## Al2AsSb in No. 31
DSH results
calculated direct band gap: 1.401 eV

## Si (silicon) in No. 206, -3% biaxial strain in the (001) plane
PET-OMat-S (machine-learned potential) results
volume per atom: 17.7 Å^3/atom
expt.: unstrained Si (Ia-3): volume = 18.26 Å³/atom (diffraction)

## B3 beryllium telluride
DFT (r2SCAN) results
remark: without LO-TO splitting
highest phonon wavenumber at q = 0 (without LO–TO splitting): 455 cm^-1
expt.: BeTe (F-43m): highest zone-centre phonon = 461 cm⁻¹ (film, Raman scattering)

## In4Al2AsP5 in No. 156
DFT-PBEsol results
minimum optical phonon frequency ω_min at the Γ point (imaginary modes negative): 33.68 cm^-1

## Rb2LiBi in No. 63
TASK results
calculated direct band gap: 2.116 eV

## Cs2CuPbF6 in No. 225, on the lattice of Cs2AgPbF6
LAK results
calculated band-gap energy: 0.00 eV

## Co2C (dicobalt carbide) in No. 58, +2.4% uniaxial strain along [100], other dimensions held
MACE-MPA-0 (machine-learned potential) results
minimum optical phonon frequency ω_min at the Γ point (imaginary modes negative): 76.62 cm^-1

## Sc2ZrGaC in No. 123
DFT-PBEsol results
in-plane ρ0 × λ (⊥ c): 23.82 10⁻¹⁶ Ω m²
ρλ along the c-axis: 16.16 10⁻¹⁶ Ω m²
ν (Hill average): 0.190
longitudinal acoustic velocity (polycrystalline average): 7.026 km/s
transverse acoustic velocity vT in polycrystalline form: 4.346 km/s
Debye temperature derived from elastic moduli: 550.5 K

## Ag2InAlSe4 in No. 82
DFT-PBEsol results
remark: without LO-TO splitting
highest phonon wavenumber at q = 0 (without LO–TO splitting): 340 cm^-1

## VW2NbSi4 in No. 25
PET-OMat-S (machine-learned potential) results
remark: doubtful: it relaxed to a cell whose proportions differ from the given one's by over 8%
volume per atom: 15.0 Å^3/atom

## Ta3CN2 in No. 38
DFT (r2SCAN) results
DOS within ~0.2 eV of EF: 0.208 states/eV per atom
isotropically averaged Drude plasma energy: 3.743 eV
bulk resistivity × MFP, directional mean: 20.14 10⁻¹⁶ Ω m²

## GaAl3As3P in No. 160
PET-OMAD-S (machine-learned potential) results
isotropic average of the lattice thermal conductivity tensor at 300 K: 30.71 W/m-K
κL perpendicular to c at 300 K: 29.50 W/m-K
lattice thermal conductivity in the c direction at 300 K: 33.15 W/m-K
mean phonon thermal conductivity κph at 300 K, excluding phonon-isotope scattering: 31.17 W/m-K

## TlPbTeBr in No. 160
DFT-PBEsol results
Debye temperature derived from elastic moduli: 122.7 K

## HfTiPd2W2 in No. 44, +1.5% uniaxial strain along [010]
DFT (r2SCAN) results
DOS within ~0.2 eV of EF: 1.023 states/eV per atom
energy relative to the unstrained structure: 3.348 meV per atom
uniaxial stress σ (positive in tension): 3.738 GPa

## wurtzite-derived zinc silicon nitride
vdW-DF-cx results
calculated band-gap energy: 3.53 eV

## Cs2AgCl in No. 123
DFT-PBEsol results
bulk modulus B: 14 GPa